NaMnFeF6 (P321): calculated and measured properties

Lattice constant a. Calculations give 9.19 Å with PBE+U. In the lab it is 9.041 Å (295 K), 9.021 Å (2 K, neutron powder diffraction) and 9.042 Å (trigonal).

Lattice constant c. Calculations give 5.08 Å with PBE+U. In the lab it is 5.004 Å (295 K), 4.962 Å (2 K, neutron powder diffraction) and 4.995 Å (trigonal).